[DD-r2SCANH] PbH3Br (space group Cmc21): theoretical direct gap Eg,dir = 5.564 eV
[DFT-HSE06] Ga4B3N7 (space group R3m): theoretical direct gap Eg,dir = 4.068 eV, Hill-averaged shear modulus GH = 109.3 GPa, Hill Young's modulus EH = 285.6 GPa, elastic stiffness constant C11 = 350.9 GPa, elastic stiffness constant C12 = 216.4 GPa, elastic stiffness constant C13 = 113.2 GPa
[EV93] ZnGa4As4S (space group R3m): theoretical direct gap Eg,dir = 1.073 eV
[HSEsol] scheelite-type CaMoO4 (space group I41/a): theoretical direct gap Eg,dir = 4.994 eV [experiment: band gap 3.79 eV (tetragonal scheelite, powder, UV-vis diffuse reflectance)]
[rev-vdW-DF2] Kr (space group P63/mmc): theoretical direct gap Eg,dir = 7.020 eV [experiment: Kr (solid, Fm-3m): band gap 11.7 eV (20 K, optical absorption)]
[r2SCAN+rVV10] C2H12F6N6Ti (space group C2/m): theoretical direct gap Eg,dir = 3.146 eV
[DFT-r2SCAN] MgSrO4 (space group C2/m), pressurized to 12 GPa: theoretical direct gap Eg,dir = 2.868 eV
[DFT-HSE06] BaSr3Pb4Bi4S2 (space group Amm2), using the BaSr3Ca4Bi4S2 cell parameters: theoretical direct gap Eg,dir = 0.192 eV
[DFT-r2SCAN] ordered Cd0.5Zn0.5Te (space group Pna21), ε = -3.6% along [001], all other strain components zero: theoretical direct gap Eg,dir = 1.610 eV
[DFT-HSE06] beta-MgMoO4, biaxially strained by -2.25% in the (001) plane: theoretical direct gap Eg,dir = 5.306 eV, strain energy = 8.568 meV/atom, direction-averaged in-plane stress σip (positive for tension) = -4.380 GPa [experiment: MgMoO4 (C2/m): optical gap 4.97 eV (the energy at which the edge's Urbach tails converge, from 100 to 500 K, by optical absorption, on a single crystal)]
[PBE0] Zn2Hg2SSe3 (space group R3m): theoretical direct gap Eg,dir = 1.313 eV
[HSE06+D3(BJ)] C10H8Br2F2Sb2Pt (space group P-1): theoretical direct gap Eg,dir = 0.702 eV
[BEEF-vdW] KLaCl4 (space group P4/mmm): theoretical direct gap Eg,dir = 2.877 eV
[B3PW91] InGa4AlP6 (space group Pmm2), +1% uniaxial strain along [001]: theoretical direct gap Eg,dir = 2.735 eV
[DFT-HSE06] GaIn2N3 (space group Imm2): theoretical direct gap Eg,dir = 1.042 eV, median photon energy of the optical transitions = 6.450 eV
[DFT-r2SCAN] Sn2Pb3STe4 (space group C2/m): theoretical direct gap Eg,dir = 0.568 eV
[HSEsol] NaMgAsO4 (space group I-4): theoretical direct gap Eg,dir = 5.993 eV
[HSE06@PBE] Cd4SSe2Te (space group Pmm2), pressurized to 2 GPa: theoretical direct gap Eg,dir = 1.163 eV
[AM05] Hg3Al2Se6 (space group R3): theoretical direct gap Eg,dir = 0.826 eV
[HSE06+D3(BJ)] Zr2I5Cl (space group Amm2) (remark: doubtful: this method may have relaxed the cell to another structure than the given one): theoretical direct gap Eg,dir = 0.781 eV, harmonic average of the effective mass of holes over crystal directions = 0.260 m_0
[DFT (LDA)] BaSbAsO6 (space group P312): theoretical direct gap Eg,dir = 3.466 eV
[DFT-HSE06] RbKTiCl6 (space group I-4): theoretical direct gap Eg,dir = 3.583 eV
[evGW0@r2SCAN] matlockite-type BiOBr, biaxially strained by -1.5% in the (001) plane: theoretical direct gap Eg,dir = 4.391 eV, median photon energy of the optical transitions = 7.543 eV [experiment: unstrained BiOBr (P4/nmm): smallest direct gap 3.0 eV (293 K, optical absorption)]
[r2SCAN0] InSeCl7 (space group P1), pressurized to 2 GPa: theoretical direct gap Eg,dir = 5.119 eV